* RhCeAs (space group #62): rVV10 cell volume per atom 20.9 Å³/atom [observed: volume 19.92 Å³/atom (diffraction)]
* tetragonal LaOCl (space group P4/nmm): r2SCAN0 cell volume per atom 19.5 Å³/atom [observed: volume 19.46 Å³/atom (diffraction)]
* skutterudite Ru$_{4}$CeP$_{12}$: r2SCAN meta-GGA cell volume per atom 15.4 Å³/atom
* NbS$_{2}$Cl$_{2}$ (space group #12): vdW-DF-cx cell volume per atom 21.5 Å³/atom [observed: volume 21.75 Å³/atom (diffraction)]
* scheelite-type BaMoO4 (space group I41/a): r2SCAN+D4 cell volume per atom 16.6 Å³/atom [observed: volume 16.67 Å³/atom (298 K, diffraction)]
* CsCl-type CdTm (space group #221): HSEsol cell volume per atom 24.2 Å³/atom [observed: volume 24.21 Å³/atom (diffraction)]
* pyrite-type RuS$_{2}$: DFT (PBE) cell volume per atom 15.0 Å³/atom [observed: volume 14.72 Å³/atom (diffraction)]
* CuSr$_{2}$O$_{2}$Cl$_{2}$ (space group #139): HSE06+D3 cell volume per atom 16.9 Å³/atom [observed: volume 17.63 Å³/atom (diffraction)]
* ScPd (space group Pm-3m): rVV10 cell volume per atom 18.4 Å³/atom [observed: volume 17.69 Å³/atom (diffraction)]
* CrB-type YSi: PET-MAD (a learned potential that was trained on r2SCAN), at its own relaxed structure and not DFT's cell volume per atom 21.7 Å³/atom
* ferroelectric LiTaO3 (space group R3c): HSE06 hybrid DFT cell volume per atom 10.5 Å³/atom [observed: volume 10.57 Å³/atom (293 K, diffraction)]
* chalcopyrite InLiTe$_{2}$ (space group #122): HSE06+D3 cell volume per atom 30.8 Å³/atom
* CsCl-type IrSc: r2SCAN+D3 cell volume per atom 16.3 Å³/atom [observed: volume 16.48 Å³/atom (diffraction)]
* FeSi2 (space group Cmce): OFR2 cell volume per atom 12.2 Å³/atom [observed: volume 12.54 Å³/atom (diffraction)]
* Ru3Sn7 (space group Im-3m): PET-MAD (a learned potential that was trained on r2SCAN), at its own relaxed structure and not DFT's cell volume per atom 20.6 Å³/atom [observed: volume 20.46 Å³/atom (293 K, diffraction)]
* Co$_{3}$YB$_{2}$ (space group #191): BLYP cell volume per atom 11.3 Å³/atom [observed: volume 11.11 Å³/atom (diffraction)]
* rutile FeF2 (space group P42/mnm): AM05 cell volume per atom 11.6 Å³/atom [observed: volume 12.17 Å³/atom (diffraction)]
* half-Heusler ZnLiN: rev-vdW-DF2 cell volume per atom 9.8 Å³/atom [observed: volume 9.67 Å³/atom (diffraction)]
* FeGe2 (space group I4/mcm): revTPSS cell volume per atom 13.7 Å³/atom
* InSb$_{2}$S$_{4}$Cl (space group #12): r2SCAN meta-GGA cell volume per atom 25.2 Å³/atom [observed: volume 24.32 Å³/atom (293 K, diffraction)]
* Gd$_{2}$Ba$_{3}$P$_{4}$S$_{16}$ (space group #60): HSE06 hybrid DFT cell volume per atom 25.9 Å³/atom [observed: volume 24.87 Å³/atom (293 K, diffraction)]
* Fe$_{4}$O$_{5}$ (space group #63): r2SCANh cell volume per atom 9.8 Å³/atom [observed: volume 9.94 Å³/atom (diffraction)]
* Al$_{2}$CuO$_{4}$ spinel: rVV10 cell volume per atom 9.8 Å³/atom [observed: volume 9.33 Å³/atom (diffraction)]
* stage-1 RbC$_{8}$: B3LYP cell volume per atom 13.8 Å³/atom